Computed values

Within AM05, MgHfRuPt (F-43m) is found to have an E_f of -0.71 eV atom⁻¹.

Within MACE-MPA-0+D3(BJ) (machine-learned potential), Au2SnGeBr6 (R-3) is found to have an E_f of -0.56 eV atom⁻¹.

ordered GaP0.4As0.4Sb0.2 (R3m) was studied in PET-MAD-S 1.6 (machine-learned potential), where its bulk modulus B_0 equals 65 GPa.

Within r²SCAN, ZrZnAl2 (P4/mmm) is found to have a lattice parameter a of 4.077 Å, a lattice parameter c of 4.023 Å, a mass per unit volume of 5.229 g/cc, an average nearest-neighbor distance of 2.864 Å and a mean separation ⟨d⟩ between aluminum and its 12 closest neighbors of 2.870 Å.

Within Stillinger-Weber (force field), ordered Zn0.8Hg0.2Se0.2Te0.8 (I-4) is found to have a stiffness matrix element C44 of 27.88 GPa, a Hill-averaged Poisson ratio of 0.330, a longitudinal acoustic velocity (polycrystalline average) of 3.876 km/s, a v_t (polycrystal) of 1.954 km/s and a Debye temperature Θ_D from the average sound velocity of 214.5 K.

Ca4PbTe5 (I4/mmm) was studied in HSE, where its calculated direct gap E_g,dir equals 1.720 eV.

Within MACE-MPA-0 (machine-learned potential), Rb3MoO3F3 (R3) is found to have a mean atomic volume of 20.5 A^3/atom.

Within r²SCAN, YSi2NbO8 (I-4) (remark: without LO-TO splitting) is found to have an ω_max(Γ) of 873 1/cm.

Within GGA-PBEsol, Mg5ZnO6 (P-3m1) (under an applied pressure of 10 GPa) is found to have a frequency of the lowest Γ-point optical mode (negative values denote imaginary frequencies) of 109.5 1/cm, an average lattice thermal conductivity at 300 K of 22.69 W/m-K, a lattice contribution to the thermal conductivity normal to the c axis at 300 K of 27.50 W/m-K, a c-axis κ_lat at 300 K of 13.07 W/m-K and an average lattice thermal conductivity of the isotopically pure crystal at 300 K of 24.64 W/m-K.

Hf2CS (R3m) was studied in r2SCAN+SOC, where its mean atomic volume equals 14.8 A^3/atom.

PdCu (P4/mmm) (at the lattice parameters of AuCu) was studied in r²SCAN, where its frequency of the lowest Γ-point optical mode (negative values denote imaginary frequencies) equals 137.1 1/cm.

Within Stillinger-Weber (force field), Cd3Hg3S4Se2 (P3m1) is found to have a mean atomic volume of 25.9 A^3/atom.

BaSrZnAs2 (Cmc2_1) was studied in HSE, where its frequency of the lowest Γ-point optical mode (negative values denote imaginary frequencies) equals 60.52 1/cm.

Hf3MoN4 (I4/mmm) was studied in HSE12s, where its mean atomic volume equals 11.2 A^3/atom.

Within WC, SrZnInSi2 (Imm2) is found to have a calculated energy gap of 0.00 eV.

GaN (R3m) (-0.8% (0001) biaxial strain) was studied in r²SCAN, where its mean atomic volume equals 11.2 A^3/atom. Experimentally, unstrained GaN (P63mc) has a volume of 11.52 Å³/atom (diffraction).

Within PET-OMat-S (machine-learned potential), ordered ScZr0.5Ti0.5Ag4 (I4/mmm) is found to have a mean atomic volume of 18.6 A^3/atom.

ordered Sc0.25In0.25Al0.5N (P2/m) was studied in MVS, where its calculated direct gap E_g,dir equals 2.422 eV.

Within r2SCAN+rVV10, Na2NiO2 (R-3m) is found to have a density of states within about 0.2 eV of the Fermi energy of 0.433 states/eV per atom, a spin polarization near the Fermi level of 75.72 % and a maximum local spin moment of 1.376 μB.

BaAg5 (F-43m) was studied in MACE-MPA-0 (machine-learned potential) (remark: without LO-TO splitting), where its ω_max(Γ) equals 163 1/cm.

Within PET-OMat-S (machine-learned potential), FeSi2 (P4/mmm) (-2% uniaxial strain along [001]) is found to have an energy difference ΔE with respect to the unstrained lattice of 6.427 meV/atom and a σ_uniaxial (tensile > 0) of -8.271 GPa.

SrMgZrPt2 (I-4m2) was studied in HSE, where its calculated energy gap equals 0.00 eV.

Within HSE, Ba3MgN2O (P4/mmm) is found to have a conduction-band effective mass of 0.26 m0.

FeCu2Ga4 (I4/mmm) (-2% (100) biaxial strain) was studied in HSE, where its density of states within about 0.2 eV of the Fermi energy equals 0.319 states/eV per atom, its energy difference ΔE with respect to the unstrained lattice equals 9.074 meV/atom and its mean in-plane stress (negative in compression) equals -5.395 GPa.